Relaxed structures from a DFT study of interstitial Cr in Si2CN4 (Aea2)

They can include metastable forms and reference structures, such as a clean host or a free molecule. Learned potentials proposed many of the starting structures, and made any amorphous part.

A periodic cell (C24CrN96Si48, charge +3, atomic moments summing to 2.6 μB), relaxed in r2SCAN with forces of up to 0.13 eV/Å left:
169
Lattice="0 -13.9259 0 0 0 -14.5487 10.9346 -6.963 -7.2743" pbc="T T T"
N 10.788 -8.152 -21.612
C 10.902 -6.956 -21.567
N 10.249 -17.051 -21.078
Si 7.675 -17.999 -19.395
Si 10.412 -16.695 -19.392
Si 8.696 -9.717 -19.403
C 8.193 -6.891 -19.17
N 10.819 -15.087 -19.122
N 8.346 -8.088 -19.148
N 8.038 -5.696 -19.135
N 7.453 -10.67 -18.655
N 10.212 -10.103 -18.659
N 8.889 -17.024 -18.642
Si 8.734 -16.674 -16.965
Si 7.619 -11.053 -16.989
Si 10.378 -9.759 -16.985
Si 4.869 -9.716 -16.97
Si 6.009 -4.093 -16.992
N 5.656 -5.725 -16.759
C 8.189 -13.871 -16.715
N 7.967 -12.688 -16.74
N 10.787 -8.153 -16.682
N 5.149 -8.081 -16.685
C 10.897 -6.953 -16.722
C 5.414 -6.904 -16.748
N 8.427 -15.053 -16.609
N 7.519 -17.663 -16.229
N 10.265 -17.057 -16.221
N 6.106 -10.675 -16.24
N 3.367 -10.145 -16.231
N 8.864 -10.12 -16.225
N 4.775 -3.157 -16.225
Si 7.646 -18.086 -14.574
Si 10.422 -16.848 -14.551
Si 5.943 -11.073 -14.573
Si 4.933 -16.718 -14.549
Si 0.504 -11.128 -14.495
Si 3.216 -9.776 -14.547
Si 8.719 -9.789 -14.549
Si 2.2 -4.147 -14.513
N 5.35 -15.104 -14.267
C 5.455 -13.901 -14.326
N 5.581 -12.702 -14.317
N 2.777 -8.163 -14.322
C 2.689 -6.962 -14.291
C 8.25 -6.967 -14.297
N 8.055 -5.776 -14.318
N 0.078 -12.721 -14.196
N 8.468 -8.152 -14.205
N 2.58 -5.762 -14.214
N 10.932 -15.236 -13.967
N 6.151 -17.705 -13.801
N 8.884 -17.106 -13.811
N 2.031 -10.772 -13.793
N 7.471 -10.734 -13.811
N 10.222 -10.273 -13.796
N 4.742 -10.101 -13.805
N 0.663 -3.784 -13.811
N 3.413 -3.146 -13.808
Si 8.73 -16.738 -12.163
Si 2.192 -11.101 -12.111
Si 7.597 -11.069 -12.143
Si 10.388 -9.897 -12.132
Si 4.894 -9.739 -12.129
Si 0.5 -4.114 -12.125
Si 5.992 -4.12 -12.123
Si 3.254 -2.788 -12.13
N 2.908 -15.093 -11.858
N 8.977 -15.005 -11.907
C 2.738 -13.901 -11.86
C 8.416 -13.882 -11.945
N 7.968 -12.786 -11.937
N 10.833 -8.279 -11.87
N 5.282 -8.114 -11.871
C 10.855 -7.08 -11.851
C 0.004 -6.925 -11.867
C 5.521 -6.933 -11.861
N 10.87 -19.791 -11.772
N 2.576 -12.709 -11.796
N 5.782 -5.755 -11.788
N 0.128 -5.727 -11.823
N 7.508 -17.568 -11.36
N 10.344 -17.072 -11.431
N 0.668 -10.74 -11.38
N 6.113 -10.729 -11.373
N 8.877 -10.22 -11.371
N 3.391 -10.099 -11.373
N 2.024 -3.75 -11.391
N 4.767 -3.174 -11.375
Si 7.66 -18.019 -9.689
Si 10.429 -16.823 -9.651
Si 4.916 -16.719 -9.7
Si 0.511 -11.119 -9.718
Si 5.952 -11.067 -9.682
Si 3.219 -9.763 -9.697
Si 8.705 -9.762 -9.706
Si 2.192 -4.144 -9.733
N 8.392 -8.106 -9.555
C 5.427 -13.89 -9.46
C 2.667 -6.967 -9.464
C 8.237 -6.91 -9.543
N 2.546 -5.769 -9.463
N 8.107 -5.708 -9.5
N 5.269 -15.086 -9.448
N 0.067 -12.714 -9.413
N 5.601 -12.696 -9.418
N 2.767 -8.168 -9.384
N 8.899 -17.032 -8.963
N 2.033 -10.794 -8.963
N 10.221 -10.155 -8.956
N 0.666 -3.796 -8.974
N 3.407 -3.193 -8.955
N 6.158 -17.665 -8.947
N 7.472 -10.688 -8.947
N 4.741 -10.082 -8.943
Si 8.737 -16.673 -7.261
Si 2.206 -11.2 -7.312
Si 7.619 -11.039 -7.264
Si 10.381 -9.769 -7.27
Si 4.864 -9.724 -7.264
Si 0.529 -4.174 -7.326
Si 6.003 -4.106 -7.27
Si 3.239 -2.867 -7.282
N 0.165 -5.892 -7.165
N 8.435 -15.032 -7.076
C 8.184 -13.851 -7.052
N 2.733 -15.214 -6.967
C 2.676 -14.011 -7.03
N 2.603 -12.807 -7.016
N 7.956 -12.671 -6.992
C 0.066 -7.067 -7.026
C 5.389 -6.915 -7.009
N 5.669 -5.743 -7.026
N 5.082 -8.083 -6.92
N 7.512 -17.631 -6.528
N 0.67 -10.896 -6.526
N 6.108 -10.654 -6.522
N 3.356 -10.183 -6.526
N 8.859 -10.092 -6.531
N 2.037 -3.904 -6.532
N 4.757 -3.164 -6.526
Si 4.915 -16.693 -4.857
Si 0.547 -11.322 -4.871
Si 5.939 -11.03 -4.853
Si 3.163 -9.882 -4.859
Si 2.201 -4.185 -4.85
N 5.164 -15.04 -4.604
C 5.347 -13.844 -4.617
N 5.508 -12.647 -4.575
Cr 0.132 -8.263 -4.619
N 2.274 -8.317 -4.646
C 2.499 -7.085 -4.649
N 2.527 -5.895 -4.591
N 6.159 -17.617 -4.107
N 2.029 -10.939 -4.089
N 4.698 -10.026 -4.116
N 0.662 -3.931 -4.094
N 3.414 -3.254 -4.101
N 0.037 -8.196 -2.571
Si 2.207 -11.2 -2.378
Si 0.526 -4.127 -2.384
Si 3.257 -2.865 -2.423
N 2.795 -15.185 -2.22
C 0.076 -6.992 -2.247
C 2.69 -13.99 -2.148
N 0.145 -5.819 -2.095
N 2.568 -12.796 -2.019
N 0.675 -10.81 -1.651
N 2.046 -3.845 -1.665

A periodic cell (C12CrN48Si24, atomic moments summing to 1.8 μB), relaxed in r2SCAN with forces of up to 0.20 eV/Å left:
85
Lattice="10.9346 0 0 5.4673 -6.963 -7.2743 5.4673 6.963 -7.2743" pbc="T T T"
C 10.971 -0.041 -14.312
N 19.238 -1.138 -11.923
C 19.123 0.062 -11.929
N 19.024 1.263 -11.874
C 13.603 0.035 -11.822
N 13.426 1.23 -11.827
N 13.756 -1.161 -11.74
Si 7.77 -4.124 -9.698
Si 13.067 -4.143 -9.709
Si 15.889 -2.862 -9.688
Si 10.363 -2.638 -9.714
Si 16.956 2.811 -9.7
Si 11.403 2.968 -9.7
Si 14.211 4.156 -9.694
Si 8.681 4.349 -9.713
C 10.927 0.144 -9.475
N 11.005 1.342 -9.459
N 16.207 -1.226 -9.36
N 10.863 -1.063 -9.429
C 16.437 -0.038 -9.437
N 16.671 1.149 -9.45
N 17.123 -3.865 -8.975
N 11.542 -3.699 -8.985
N 14.357 -3.303 -8.96
N 8.842 -2.949 -8.955
N 7.503 3.287 -8.952
N 12.937 3.277 -8.953
N 10.214 3.952 -8.961
N 15.693 3.727 -8.943
N 10.868 -5.668 -7.261
Si 6.011 -4.181 -7.287
Si 11.39 -4.076 -7.266
Si 14.179 -2.837 -7.306
Si 8.693 -2.711 -7.253
Si 13.084 2.849 -7.286
Si 7.682 2.891 -7.286
Si 15.864 4.107 -7.273
Si 10.383 4.304 -7.264
N 13.83 -1.189 -7.142
C 13.627 0.002 -7.138
N 13.425 1.193 -7.096
N 8.136 1.276 -7.074
N 5.659 -5.807 -6.985
C 8.201 0.076 -7.002
N 5.338 5.728 -7.023
N 8.264 -1.123 -6.86
N 10.753 5.898 -6.874
N 15.693 -3.211 -6.561
N 7.509 -3.758 -6.533
N 12.93 -3.758 -6.541
N 10.224 -3.061 -6.516
N 6.129 3.112 -6.504
N 11.586 3.246 -6.535
N 14.342 3.774 -6.531
N 8.854 3.887 -6.513
Si 13.124 -4.088 -4.852
Si 4.895 -2.773 -4.906
Si 11.463 2.865 -4.86
Si 14.168 4.203 -4.872
Si 7.643 -4.098 -4.848
Si 10.394 -2.761 -4.829
N 5.267 -1.089 -4.836
Si 5.958 2.861 -4.812
Si 8.722 4.204 -4.832
C 10.952 0.038 -4.58
C 5.361 0.073 -4.572
N 11.108 1.232 -4.592
N 10.781 -1.155 -4.511
N 5.465 1.266 -4.251
N 11.596 -3.778 -4.106
N 6.137 -3.654 -4.106
N 3.393 -3.079 -4.125
N 8.871 -3.141 -4.095
N 7.507 3.17 -4.108
N 12.981 3.218 -4.101
N 10.236 3.808 -4.092
N 4.77 3.913 -4.115
N 2.742 -1.004 -2.295
N 8.478 -1.118 -2.156
C 8.019 -0.015 -2.171
C 3.408 0.088 -2.208
N 3.157 1.38 -2.154
N 7.484 1.099 -2.142
Cr 5.145 1.091 -1.984
C 5.285 0.024 -0.254

A periodic cell (C12CrN48Si24, charge -3, atomic moments summing to 2.4 μB), relaxed in r2SCAN with forces of up to 0.25 eV/Å left:
85
Lattice="10.9346 0 0 5.4673 -6.963 -7.2743 5.4673 6.963 -7.2743" pbc="T T T"
C 16.44 -0.058 -14.313
C 11.348 0.122 -14.322
C 13.549 0.137 -12.522
N 13.758 -1.154 -12.229
C 19.163 0.05 -11.859
N 19.297 -1.15 -11.832
N 19.011 1.247 -11.802
N 13.596 1.143 -11.676
Si 7.67 -4.305 -9.718
Si 13.153 -4.115 -9.715
Si 10.383 -2.855 -9.675
Si 15.892 -2.835 -9.707
Si 11.48 2.798 -9.703
Si 16.926 2.828 -9.688
Si 14.21 4.153 -9.711
Si 8.709 4.261 -9.628
C 16.386 0.002 -9.482
N 16.513 1.201 -9.451
N 10.731 -1.216 -9.395
N 16.273 -1.199 -9.44
C 10.939 -0.027 -9.427
N 11.129 1.163 -9.378
N 17.084 -3.818 -8.957
N 8.879 -3.261 -8.95
N 7.526 3.118 -8.965
N 10.255 3.749 -8.962
N 11.636 -3.798 -8.933
N 14.362 -3.158 -8.939
N 12.989 3.202 -8.943
N 15.717 3.809 -8.947
Si 5.917 -4.241 -7.267
Si 11.493 -4.188 -7.258
Si 8.692 -2.937 -7.276
Si 14.218 -2.792 -7.26
Si 7.643 2.748 -7.287
Si 13.175 2.865 -7.267
Si 10.394 4.082 -7.292
Si 15.929 4.28 -7.267
C 8.146 -0.101 -7.061
C 13.681 0.037 -7.052
N 7.89 1.077 -7.067
Cr 7.671 6.374 -7.051
N 11.262 -5.846 -7.027
N 16.12 -5.735 -7.025
N 8.395 -1.281 -7.001
N 13.783 -1.164 -7.044
N 13.574 1.237 -7.005
N 10.768 5.717 -6.995
N 5.486 5.812 -7.021
N 7.473 -3.873 -6.524
N 12.986 -3.746 -6.501
N 10.225 -3.277 -6.52
N 15.736 -3.084 -6.517
N 6.136 3.143 -6.531
N 11.645 3.17 -6.531
N 8.93 3.602 -6.528
N 14.376 3.848 -6.527
Si 10.377 -2.836 -4.859
Si 11.46 2.841 -4.85
Si 8.703 4.236 -4.901
Si 7.679 -4.272 -4.834
Si 13.16 -4.087 -4.815
Si 4.95 -2.792 -4.826
Si 6.004 2.851 -4.849
Si 14.19 4.174 -4.847
N 10.758 -1.191 -4.686
C 10.91 0.008 -4.678
C 5.516 0.022 -4.563
N 11.039 1.206 -4.644
N 5.396 -1.179 -4.533
N 5.673 1.216 -4.543
N 6.143 -3.809 -4.098
N 11.621 -3.762 -4.092
N 8.862 -3.158 -4.115
N 3.411 -3.08 -4.071
N 7.508 3.234 -4.097
N 12.965 3.213 -4.104
N 4.766 3.794 -4.087
N 10.23 3.808 -4.115
N 2.618 1.048 -2.496
N 8.361 -1.177 -2.164
C 8.224 0.021 -2.219
N 8.069 1.215 -2.242
N 2.879 -1.203 -1.766
C 2.623 0.107 -1.58

A periodic cell (C24CrN96Si48, charge -3, atomic moments summing to 2.5 μB), relaxed in r2SCAN:
169
Lattice="0 -13.9259 0 0 0 -14.5487 10.9346 -6.963 -7.2743" pbc="T T T"
N 10.676 -19.696 -21.558
N 10.909 -8.139 -21.539
N 10.266 -17.036 -21.091
Si 7.665 -18.059 -19.408
Si 10.428 -16.751 -19.411
Si 8.758 -9.755 -19.42
C 8.209 -6.944 -19.167
N 10.765 -15.119 -19.083
C 10.929 -13.924 -19.114
N 8.373 -8.137 -19.124
N 8.006 -5.757 -19.118
N 8.89 -17.099 -18.661
N 7.523 -10.714 -18.661
N 10.253 -10.136 -18.646
Si 8.732 -16.753 -16.985
Si 7.68 -11.101 -16.994
Si 4.909 -9.831 -16.952
Si 10.414 -9.772 -16.977
Si 5.99 -4.166 -16.983
C 8.211 -13.929 -16.763
N 8.085 -12.73 -16.765
N 8.345 -15.126 -16.701
N 5.277 -8.194 -16.673
N 10.768 -8.147 -16.694
C 5.471 -7.004 -16.732
N 5.674 -5.814 -16.733
N 2.86 -15.158 -16.284
N 7.518 -17.728 -16.234
N 10.245 -17.099 -16.232
N 6.168 -10.778 -16.228
N 3.414 -10.245 -16.232
N 8.895 -10.145 -16.225
N 4.782 -3.22 -16.236
C 2.621 -13.848 -16.1
Si 7.675 -18.073 -14.554
Si 4.917 -16.811 -14.563
Si 10.401 -16.739 -14.56
Si 6.008 -11.17 -14.554
Si 3.215 -9.916 -14.558
Si 2.188 -4.242 -14.559
Si 0.457 -11.241 -14.54
Si 8.736 -9.791 -14.55
N 5.307 -15.186 -14.256
N 10.758 -15.104 -14.301
Cr 2.213 -14.56 -14.299
C 5.499 -13.996 -14.311
C 0.421 -13.851 -14.297
N 5.774 -12.82 -14.307
N 2.89 -8.271 -14.285
N 8.365 -8.163 -14.285
C 2.688 -7.083 -14.33
C 8.221 -6.966 -14.319
N 2.486 -5.894 -14.316
N 8.08 -5.771 -14.294
N 6.165 -17.748 -13.805
N 8.888 -17.097 -13.803
N 2.007 -10.862 -13.807
N 7.515 -10.746 -13.796
N 4.76 -10.243 -13.809
N 10.248 -10.143 -13.794
N 0.676 -3.857 -13.807
N 3.453 -3.35 -13.802
C 2.603 -13.831 -12.495
Si 3.223 -2.745 -12.171
Si 8.73 -16.743 -12.121
N 2.806 -15.103 -12.121
Si 2.214 -11.252 -12.124
Si 7.669 -11.089 -12.115
Si 4.904 -9.816 -12.149
Si 10.412 -9.775 -12.115
Si 0.541 -4.147 -12.127
Si 5.976 -4.143 -12.123
N 5.306 -8.174 -11.95
N 8.36 -15.108 -11.876
C 8.202 -13.913 -11.887
N 10.795 -8.153 -11.869
C 5.463 -6.978 -11.931
N 5.628 -5.784 -11.86
N 8.052 -12.717 -11.844
N 0.15 -5.766 -11.79
N 2.628 -12.801 -11.677
N 7.5 -17.696 -11.377
N 10.239 -17.108 -11.376
N 0.69 -10.761 -11.376
N 6.153 -10.738 -11.371
N 3.399 -10.138 -11.396
N 8.891 -10.123 -11.373
N 2.049 -3.784 -11.374
N 4.762 -3.17 -11.389
Si 7.662 -18.05 -9.696
Si 10.441 -16.793 -9.684
Si 4.917 -16.717 -9.728
Si 0.54 -11.11 -9.714
Si 6.002 -11.088 -9.694
Si 3.257 -9.78 -9.733
Si 8.76 -9.763 -9.685
Si 2.209 -4.125 -9.711
C 10.918 -13.952 -9.48
C 5.458 -13.9 -9.469
C 2.745 -6.947 -9.466
C 8.192 -6.948 -9.468
N 7.983 -5.761 -9.464
N 10.799 -15.151 -9.435
N 5.291 -15.093 -9.447
C -0.001 -13.915 -9.442
N 0.134 -12.72 -9.37
N 5.654 -12.713 -9.408
N 2.911 -8.141 -9.449
N 8.361 -8.141 -9.442
N 2.583 -5.753 -9.413
N 6.146 -17.668 -8.951
N 8.89 -17.096 -8.957
N 7.519 -10.721 -8.951
N 4.773 -10.124 -8.955
N 2.038 -10.712 -8.946
N 10.262 -10.134 -8.947
N 0.697 -3.768 -8.939
N 3.423 -3.164 -8.942
Si 8.751 -16.731 -7.277
Si 2.204 -11.072 -7.279
Si 7.694 -11.07 -7.273
Si 4.931 -9.755 -7.28
Si 10.476 -9.679 -7.263
Si 0.549 -4.126 -7.265
Si 5.993 -4.098 -7.273
Si 3.268 -2.792 -7.272
C 8.182 -13.905 -7.061
C 5.456 -6.925 -7.057
N 2.891 -15.09 -7.021
N 8.323 -15.101 -7.049
C 2.736 -13.895 -7.05
N 2.581 -12.7 -7.021
N 8.028 -12.709 -7.017
N 5.295 -8.12 -7.036
C 0.005 -6.95 -7.045
N 0.187 -5.759 -7.004
N 5.609 -5.729 -7.02
N 7.509 -17.682 -6.529
N 0.69 -10.721 -6.53
N 6.165 -10.704 -6.531
N 3.424 -10.114 -6.518
N 8.916 -10.123 -6.533
N 2.053 -3.75 -6.505
N 4.774 -3.143 -6.506
Si 0.537 -11.095 -4.852
Si 6.007 -11.076 -4.857
Si 4.919 -16.712 -4.818
Si 3.25 -9.781 -4.828
Si 2.221 -4.101 -4.817
N 0.107 -12.719 -4.665
N 5.355 -15.099 -4.573
C -0.001 -13.917 -4.641
C 5.494 -13.902 -4.613
N 5.673 -12.711 -4.618
N 2.914 -8.131 -4.587
C 2.767 -6.933 -4.612
N 2.63 -5.734 -4.589
N 6.144 -17.707 -4.107
N 2.034 -10.742 -4.099
N 4.779 -10.135 -4.097
N 0.684 -3.79 -4.097
N 3.401 -3.096 -4.066
N 2.612 -12.911 -2.468
Si 2.208 -11.3 -2.433
Si 0.528 -4.16 -2.412
Si 3.224 -2.722 -2.344
N 0.092 -5.787 -2.204
N 0.688 -10.819 -1.68
N 2.057 -3.874 -1.69

A periodic cell (C12CrN48Si24, charge -3, atomic moments summing to 2.5 μB), relaxed in r2SCAN with forces of up to 0.16 eV/Å left:
85
Lattice="10.9346 0 0 5.4673 -6.963 -7.2743 5.4673 6.963 -7.2743" pbc="T T T"
C 10.975 -0.047 -14.327
C 16.338 0.106 -14.33
N 19.211 -1.182 -11.914
C 13.693 -0.037 -11.859
C 19.097 0.017 -11.943
N 18.953 1.217 -11.943
N 13.837 -1.233 -11.84
N 13.577 1.164 -11.836
N 11.592 3.066 -11.334
Si 7.667 -4.133 -9.704
Si 13.121 -4.096 -9.657
Si 15.875 -2.843 -9.714
Si 10.391 -2.654 -9.707
N 10.641 -1.011 -9.73
Si 16.923 2.816 -9.706
Si 8.726 4.146 -9.681
Si 14.185 4.165 -9.683
N 16.332 -1.216 -9.567
Si 11.428 2.711 -9.608
C 16.441 -0.018 -9.513
N 16.581 1.179 -9.437
N 11.029 1.215 -9.022
N 12.967 3.214 -8.951
N 17.085 -3.797 -8.928
N 11.61 -3.682 -8.943
N 8.877 -3.169 -8.942
N 14.37 -3.15 -8.93
N 7.504 3.167 -8.936
N 15.705 3.761 -8.936
N 10.25 3.856 -8.95
C 10.943 -0.114 -8.822
Si 5.991 -4.172 -7.256
Si 11.46 -4.022 -7.269
Si 8.692 -2.835 -7.264
Si 7.671 2.79 -7.263
Si 13.146 2.802 -7.275
Si 15.871 4.105 -7.261
Si 10.394 4.217 -7.274
Si 14.234 -2.661 -7.245
N 5.617 -5.81 -7.038
N 11.147 -5.683 -7.013
N 8.142 -1.246 -7.009
N 14.222 -1.02 -7.032
C 13.331 -0.069 -7.018
C 8.139 -0.039 -7.035
Cr 11.47 0.502 -7.024
N 8.056 1.165 -7.003
N 13.592 1.236 -7
N 5.41 5.715 -7.012
N 10.575 5.898 -7.048
N 7.511 -3.853 -6.493
N 12.969 -3.659 -6.52
N 15.714 -3.242 -6.485
N 10.21 -3.119 -6.508
N 6.147 3.122 -6.503
N 11.666 3.38 -6.512
N 8.881 3.771 -6.519
N 14.354 3.832 -6.528
C 10.962 -0.15 -5.238
Si 13.109 -4.1 -4.867
N 11.078 1.143 -4.892
Si 11.45 2.734 -4.901
Si 14.172 4.147 -4.852
Si 7.662 -4.18 -4.799
Si 4.949 -2.879 -4.813
Si 10.388 -2.703 -4.816
Si 5.961 2.788 -4.815
Si 8.731 4.095 -4.832
C 5.493 -0.058 -4.58
N 5.611 1.145 -4.553
N 5.404 -1.261 -4.516
N 10.682 -1.119 -4.4
N 11.595 -3.78 -4.101
N 3.412 -3.183 -4.077
N 8.863 -3.177 -4.08
N 7.491 3.151 -4.082
N 12.955 3.182 -4.096
N 10.234 3.72 -4.097
N 4.745 3.765 -4.092
N 2.818 -1.2 -2.163
C 2.697 -0.001 -2.2
N 2.586 1.198 -2.159
N 8.366 -1.161 -2.088
C 8.186 0.03 -2.137
N 7.984 1.222 -2.105

A periodic cell (C24CrN96Si48, charge -3, atomic moments summing to 2.5 μB), relaxed in r2SCAN:
169
Lattice="0 -13.9259 0 0 0 -14.5487 10.9346 -6.963 -7.2743" pbc="T T T"
C 10.874 -20.767 -21.617
N 10.632 -8.024 -21.599
N 10.214 -17.017 -21.071
Si 7.677 -18.078 -19.399
Si 10.4 -16.607 -19.382
Si 8.755 -9.8 -19.397
C 8.189 -6.983 -19.155
N 8.35 -8.177 -19.115
N 8.02 -5.789 -19.133
N 10.681 -15.034 -18.94
N 10.255 -10.156 -18.65
N 8.878 -17.118 -18.645
N 7.521 -10.762 -18.65
Si 8.73 -16.748 -16.983
Si 7.679 -11.124 -16.973
Si 4.946 -9.78 -16.981
Si 10.413 -9.808 -16.988
Si 5.985 -4.147 -16.973
N 5.417 -8.166 -16.835
C 5.497 -6.966 -16.776
C 8.194 -13.946 -16.718
N 8.043 -12.749 -16.703
N 10.783 -8.174 -16.708
N 5.618 -5.769 -16.693
N 8.31 -15.143 -16.645
N 7.507 -17.726 -16.23
N 10.233 -17.144 -16.218
N 6.163 -10.755 -16.226
N 8.899 -10.158 -16.218
N 3.439 -10.092 -16.227
N 4.782 -3.156 -16.237
Si 7.657 -18.087 -14.558
Si 4.935 -16.749 -14.552
Si 0.519 -10.972 -14.556
Si 2.225 -4.153 -14.551
Si 10.396 -16.782 -14.549
Si 5.99 -11.107 -14.546
Si 8.745 -9.806 -14.54
Si 3.282 -9.608 -14.542
N 10.78 -15.155 -14.292
N 5.39 -15.138 -14.3
C 5.524 -13.942 -14.329
N 5.674 -12.747 -14.299
N 0.161 -12.619 -14.305
N 8.392 -8.173 -14.281
N 3.27 -7.979 -14.315
C 2.395 -7.013 -14.292
C 8.211 -6.982 -14.318
Cr 0.525 -6.453 -14.299
N 8.042 -5.789 -14.296
N 2.675 -5.713 -14.268
N 6.148 -17.734 -13.805
N 8.882 -17.136 -13.806
N 7.515 -10.756 -13.796
N 2.035 -10.625 -13.812
N 4.777 -10.174 -13.789
N 10.252 -10.176 -13.781
N 0.734 -3.595 -13.798
N 3.425 -3.099 -13.809
C 0.028 -7.08 -12.483
Si 2.179 -11.052 -12.161
Si 0.52 -4.218 -12.18
Si 8.722 -16.762 -12.131
Si 7.67 -11.123 -12.119
Si 4.938 -9.787 -12.133
Si 10.42 -9.836 -12.092
N 0.144 -5.8 -12.092
Si 5.977 -4.159 -12.127
Si 3.242 -2.798 -12.136
N 8.273 -15.144 -11.946
C 2.734 -13.89 -11.915
C 8.184 -13.944 -11.918
N 2.566 -12.695 -11.934
N 8.058 -12.745 -11.864
N 10.819 -8.2 -11.858
C 5.473 -6.981 -11.879
N 5.613 -5.784 -11.851
N 2.91 -15.083 -11.833
N 5.371 -8.181 -11.81
N 7.496 -17.723 -11.379
N 10.222 -17.121 -11.378
N 6.151 -10.774 -11.373
N 0.67 -10.727 -11.391
N 3.425 -10.14 -11.37
N 8.88 -10.144 -11.376
N 2.033 -3.766 -11.381
N 4.767 -3.178 -11.377
Si 7.685 -18.048 -9.698
Si 4.922 -16.762 -9.702
Si 10.402 -16.561 -9.719
N 10.653 -14.925 -9.745
Si 0.525 -11.105 -9.732
Si 6.008 -11.118 -9.698
Si 3.261 -9.789 -9.702
Si 8.742 -9.772 -9.699
Si 2.187 -4.162 -9.73
C 5.464 -13.939 -9.454
N 0.181 -12.748 -9.462
N 8.292 -8.154 -9.472
C 2.732 -6.976 -9.463
C 8.173 -6.954 -9.479
C 0.013 -0.016 -9.481
N 5.283 -15.13 -9.429
N 5.636 -12.746 -9.415
N 2.908 -8.168 -9.398
N 2.582 -5.781 -9.438
N 8.041 -5.757 -9.43
N 6.15 -17.717 -8.953
N 8.88 -17.068 -8.96
N 2.038 -10.757 -8.95
N 10.258 -10.06 -8.964
N 7.519 -10.747 -8.95
N 4.778 -10.162 -8.948
N 0.694 -3.795 -8.936
N 3.411 -3.206 -8.946
Si 8.709 -16.717 -7.284
Si 2.19 -11.128 -7.278
Si 7.699 -11.105 -7.275
Si 4.937 -9.808 -7.273
Si 10.418 -9.691 -7.288
Si 0.534 -4.174 -7.268
Si 6.004 -4.157 -7.278
Si 3.253 -2.858 -7.27
C 2.727 -13.955 -7.05
N 2.883 -15.15 -7.012
N 8.143 -15.138 -7.025
C 8.144 -13.931 -7.04
N 2.572 -12.759 -7.031
N 8.053 -12.728 -6.996
N 5.296 -8.176 -7.01
C 0.005 -6.999 -7.048
C 5.455 -6.981 -7.05
N 0.168 -5.804 -7.021
N 5.611 -5.787 -7.032
N 7.515 -17.742 -6.532
N 0.681 -10.781 -6.515
N 6.168 -10.759 -6.528
N 3.421 -10.175 -6.526
N 8.9 -10.121 -6.532
N 2.041 -3.816 -6.503
N 4.774 -3.202 -6.526
Si 6.013 -11.122 -4.853
Si 4.925 -16.768 -4.849
Si 0.514 -11.116 -4.822
Si 3.264 -9.808 -4.846
Si 2.189 -4.171 -4.812
N 5.313 -15.14 -4.604
C 5.48 -13.948 -4.632
N 0.178 -12.766 -4.585
N 5.642 -12.754 -4.605
N 2.926 -8.174 -4.614
C 2.765 -6.98 -4.613
N 2.641 -5.782 -4.583
C 0.028 -0.038 -4.609
N 6.144 -17.733 -4.108
N 2.039 -10.753 -4.094
N 4.781 -10.178 -4.107
N 0.668 -3.869 -4.067
N 3.404 -3.164 -4.102
Si 2.188 -11.037 -2.391
Si 3.247 -2.793 -2.418
Si 0.502 -4.244 -2.338
N 2.94 -15.062 -2.193
C 2.735 -13.872 -2.184
N 2.538 -12.682 -2.126
N 0.117 -5.74 -1.755
N 0.679 -10.629 -1.682
N 2.042 -3.735 -1.683
C 0.007 -7.066 -1.558

A periodic cell (C12CrN48Si24, charge -1, atomic moments summing to 1 μB), relaxed in r2SCAN with forces of up to 0.35 eV/Å left:
85
Lattice="10.9346 0 0 5.4673 -6.963 -7.2743 5.4673 6.963 -7.2743" pbc="T T T"
C 10.971 -0.004 -14.303
C 16.363 -0.027 -14.271
N 13.759 -1.212 -11.963
N 19.388 -1.093 -11.861
C 13.658 -0.014 -11.906
N 13.537 1.184 -11.808
N 18.919 1.204 -11.372
C 19.103 -0.081 -11.136
Si 13.187 -4.153 -9.669
Si 7.684 -4.112 -9.695
Si 10.454 -2.858 -9.682
Si 15.909 -2.716 -9.673
Si 11.46 2.779 -9.681
Si 16.886 2.861 -9.706
Si 14.171 4.133 -9.675
Si 8.76 4.178 -9.703
N 16.162 -1.09 -9.48
C 10.94 -0.039 -9.456
N 10.929 -1.242 -9.418
C 16.889 -0.059 -9.449
Cr 7.734 0.92 -9.395
N 10.941 1.176 -9.432
N 16.684 1.227 -9.386
N 7.528 3.177 -8.987
N 11.661 -3.838 -8.913
N 17.113 -3.754 -8.932
N 8.938 -3.206 -8.944
N 14.387 -3.171 -8.916
N 12.986 3.109 -8.926
N 10.262 3.785 -8.939
N 15.699 3.821 -8.925
C 8.156 -0.158 -7.697
N 8.055 1.125 -7.418
Si 6.025 -4.137 -7.265
Si 8.744 -2.781 -7.272
Si 7.686 2.753 -7.285
Si 10.409 4.109 -7.254
Si 11.485 -4.18 -7.228
Si 14.205 -2.856 -7.231
Si 13.167 2.798 -7.229
Si 15.88 4.145 -7.238
N 5.635 -5.768 -7.007
N 11.047 -5.794 -6.964
N 8.385 -1.181 -6.971
C 13.657 -0.041 -6.977
N 13.544 1.163 -6.963
N 10.72 5.744 -6.979
N 5.389 5.758 -7.004
N 13.752 -1.245 -6.92
N 13.028 -3.902 -6.474
N 7.545 -3.808 -6.513
N 10.275 -3.169 -6.516
N 15.74 -3.175 -6.502
N 6.178 3.146 -6.523
N 11.64 3.162 -6.505
N 8.901 3.703 -6.51
N 14.367 3.802 -6.488
Si 7.689 -4.157 -4.838
Si 13.145 -4.217 -4.763
Si 4.958 -2.827 -4.828
Si 10.393 -2.78 -4.848
Si 6.022 2.809 -4.835
Si 11.477 2.852 -4.814
Si 8.741 4.13 -4.843
Si 14.213 4.255 -4.797
C 5.519 -0.02 -4.591
C 10.907 0.038 -4.58
N 5.687 1.173 -4.582
N 5.346 -1.211 -4.527
N 10.738 -1.155 -4.544
N 11.08 1.23 -4.541
N 6.166 -3.817 -4.081
N 11.612 -3.732 -4.094
N 3.432 -3.156 -4.096
N 8.889 -3.175 -4.077
N 7.539 3.162 -4.074
N 12.995 3.212 -4.09
N 4.813 3.772 -4.087
N 10.256 3.828 -4.082
C 2.722 0.009 -2.178
C 8.194 -0.021 -2.166
N 2.548 1.197 -2.197
N 8.127 1.182 -2.158
N 2.887 -1.187 -2.097
N 8.252 -1.227 -2.115
